Calculated properties

## triclinic RbBr₃ (space group P1̄, no. 2)
r2SCAN+SOC results
volume: 42.4 Å3/atom

## tetragonal PtNi₄ (space group I4/m, no. 87)
PET-OMat-S (machine-learned potential) results
volume: 11.8 Å3/atom

## monoclinic AgP₂ (space group P2₁/c, no. 14), -1% biaxial strain in the (100) plane
DFT-PBEsol results
volume: 18.0 Å3/atom
observed: unstrained AgP2 (P21/c): volume 18.76 Å³/atom (diffraction)

## hexagonal GeSiC₂ (space group P6̄m2, no. 187), at 4.5 GPa
r2SCAN+rVV10 results
volume: 13.5 Å3/atom

## monoclinic TaNbPt₂Zn₈ (space group C2/m, no. 12)
r2SCAN+SOC results
volume: 14.8 Å3/atom

## cubic Sr₂RuAlO₆ (space group Fm3̄m, no. 225), +1.5% biaxial strain in the (001) plane
HSE12s results
remark: not the ground state
volume: 11.4 Å3/atom

## BaB2HfO6 (space group R-3), -1% uniaxial strain along [11-20]
DFT-r2SCAN results
volume: 13.0 Å3/atom
observed: unstrained BaB2HfO6 (R3c): volume 13.00 Å³/atom (295 K, diffraction)

## tetragonal Ti₄CoAg (space group P4/mmm, no. 123)
rMS-RPBEl results
volume: 15.9 Å3/atom

## monoclinic TiNbVN₃ (space group Cm, no. 8)
r2SCAN+SOC results
volume: 9.7 Å3/atom

## orthorhombic TiRuPtCu (space group Pmmm, no. 47)
WC results
volume: 13.7 Å3/atom

## scheelite-type LuVO4 (space group I41/a)
SevenNet-l3i5 (machine-learned potential) results
volume: 11.6 Å3/atom
observed: LuVO4 (I41/amd): volume 12.80 Å³/atom (298 K, diffraction)

## tetragonal Na₂CsNbO₄ (space group I4̄2m, no. 121), -3% biaxial strain in the (001) plane
DFT-HSE06 results
volume: 17.8 Å3/atom

## rhombohedral SnTe (space group R3̄m, no. 166)
rVV10 results
volume: 35.1 Å3/atom
observed: SnTe (Fm-3m): volume 31.55 Å³/atom (diffraction)

## rhombohedral YTiN₂ (space group R3̄m, no. 166)
r2SCAN+SOC results
volume: 11.7 Å3/atom

## orthorhombic MgZn₃O₄ (space group Pmm2, no. 25)
DFT-r2SCAN results
volume: 11.8 Å3/atom

## trigonal MgZn₃Se₃Te (space group P3m1, no. 156), +1% biaxial strain in the (11-20) plane
DFT-HSE06 results
volume: 25.7 Å3/atom